Task: estimate the PBEsol result for RbCu₃OSe [P3m1].
Answer: cell volume per atom 22.6 A^3/atom

Task: estimate the PET-OMat-S (machine-learned potential) result for TaNb₃Rh₄In₂ [Amm2].
Answer: compression modulus 142 GPa

Q: What does MACE-MPA-0 (machine-learned potential) give for ordered Mg₁.₂₅Cd₀.₇₅C [P-43m]?
A: The enthalpy of formation is 0.56 eV/atom.

Q: What does MEAM (force field) give for AlN [P4₂/mnm] (-3% uniaxial deformation along [110]) (remark: doubtful: it relaxed to a cell whose proportions differ from the given one's by over 8%)?
A: The energy relative to the unstrained structure is 5.082 meV per atom and the stress along the uniaxial loading direction (positive for tension) is -4.938 GPa.

Task: estimate the HSE06 result for PbGe₂Br₆ [C2/m].
Answer: calculated bandgap 2.99 eV

Task: estimate the LDA result for cubic CsCaCl₃.
Answer: enthalpy of formation -2.51 eV/atom

Q: What does HISS+SOC give for BaAgAl₆ [P4/mmm]?
A: The D(E) averaged from about 0.2 eV below to about 0.2 eV above EF is 0.251 states/eV per atom.

Task: estimate the LDA result for Ti2RhPtGa2 [P-6m2] (+2.4% biaxial strain in the (0001) plane, other dimensions held).
Answer: D(E) averaged from about 0.2 eV below to about 0.2 eV above EF 0.590 states/eV per atom

Experiment gives unstrained KAuSe2 (P4/mbm) a volume of 27.16 Å³/atom (diffraction).
Task: estimate the HSE06 result for KAuSe₂ [P4/mbm] ((100) in-plane biaxial strain of -3%).
Answer: cell volume per atom 27.7 A^3/atom

Task: estimate the LDA result for RbNaMg₂As₂ [P4mm].
Answer: hole effective mass mh* harmonically averaged over directions 0.567 m_0

Q: What does TASK give for Hf₂CuAs₄ [P-4m2]?
A: The D(E) averaged from about 0.2 eV below to about 0.2 eV above EF is 0.144 states/eV per atom.

Task: estimate the revM06 result for InAl₂P₃ [P3m1].
Answer: calculated Eg^dir 4.121 eV

Task: estimate the r2SCAN+D3(BJ) result for Hf2SnSSe5 [P3m1].
Answer: lowest zone-center optical phonon frequency (negative if imaginary) 17.43 cm⁻¹

Q: What does PBEsol give for NaCl-type MgSe (-2% uniaxial deformation along [111]) (remark: without LO-TO splitting)?
A: The highest optical phonon frequency at Γ is 200 cm⁻¹.

Q: What does vdW-DF3-opt1 give for CoGaSn [F-43m]?
A: The cell volume per atom is 16.9 A^3/atom.

Task: estimate the r2SCAN+D3(BJ) result for Bi3SbSe6 [R3m].
Answer: mass density 7.120 g cm⁻³, average nearest-neighbour interatomic distance 2.876 Å, lattice constant a 4.111 Å, lattice constant c 58.43 Å and mean bond length between the Sb site and its 6 nearest neighbours 2.906 Å

Task: estimate the TM result for Ti₂AgAl₃ [Cmmm] ((010) in-plane biaxial strain of +1.5%).
Answer: calculated bandgap 0.00 eV

Q: What does SevenNet-0 (machine-learned potential) give for VRu2Si [Fm-3m] (at 5 GPa) (remark: not the ground state; without LO-TO splitting)?
A: The highest optical phonon frequency at Γ is 253 cm⁻¹.

Experimentally, unstrained BeO (wurtzite, P63mc) has a band gap of 10.6 eV.
Q: What does MN12-SX give for wurtzite BeO [P6₃mc] ((10-10) in-plane biaxial strain of +2%)?
A: The calculated Eg^dir is 9.188 eV.

Task: estimate the PBEsol result for FePt5 [Cmmm].
Answer: lowest zone-center optical phonon frequency (negative if imaginary) 99.16 cm⁻¹

Task: estimate the r2SCAN result for Pt₄Sb [I4/m].
Answer: mass density 18.23 g cm⁻³, average nearest-neighbour interatomic distance 2.690 Å, lattice constant a 6.184 Å, lattice constant c 4.299 Å and mean bond length between the Sb site and its 12 nearest neighbours 2.864 Å

Q: What does LDA give for SnPb₃S₈ [R-3] (remark: doubtful: the gap is so narrow that the bands may be inverted)?
A: The hole effective mass mh* harmonically averaged over directions is 0.177 m_0.

Task: estimate the r2SCAN+D3(BJ)-ATM result for YTi₅Al₄ [P4/mmm] (with the lattice vectors of YSc₅Al₄).
Answer: D(E) averaged from about 0.2 eV below to about 0.2 eV above EF 0.950 states/eV per atom, spin polarization near the Fermi level 36.71 % and largest on-site spin moment 1.262 Bohr magnetons

Task: estimate the PBEsol result for La₃Al [Pm-3m] (remark: doubtful).
Answer: bulk resistivity at room temperature 97.5 uOhm cm

Experiment gives unstrained Si (Fd-3m) a volume of 20.02 Å³/atom (diffraction).
Q: What does PBEsol give for open-framework Si (Si24) (+1.6% uniaxial deformation along [010])?
A: The cell volume per atom is 21.8 A^3/atom.

Task: estimate the LDA result for Hf2Zr4Ga3N3 [P1].
Answer: D(E) averaged from about 0.4 eV below to about 0.4 eV above EF 0.378 states/eV per atom

Task: estimate the OFR2 result for BaCaIn₂Al₂Te₈ [P422] ((001) in-plane biaxial strain of -3%).
Answer: cell volume per atom 32.7 A^3/atom

Task: estimate the r2SCAN result for Cd₃PbSn₂Se₄Te₂ [C2] (remark: doubtful: the cell and its end members may not have kept one structure).
Answer: mixing energy relative to Pb₂SnSe₂Te and Cd₂SnSe₂Te in the Immm structure 7.117 meV per atom

Task: estimate the r2SCAN result for Lu₆TeS₁₂ [R-3].
Answer: cell volume per atom 22.7 A^3/atom

Q: What does r2SCAN give for HfRhBi [F-43m]?
A: The enthalpy of formation is -0.74 eV/atom.

Q: What does PBEsol give for WPd3 [I4/mmm] (at 2.5 GPa) (remark: without LO-TO splitting)?
A: The highest optical phonon frequency at Γ is 234 cm⁻¹.

Q: What does rVV10 give for GeZr2S3Se3 [P3m1] (remark: without LO-TO splitting)?
A: The highest optical phonon frequency at Γ is 316 cm⁻¹.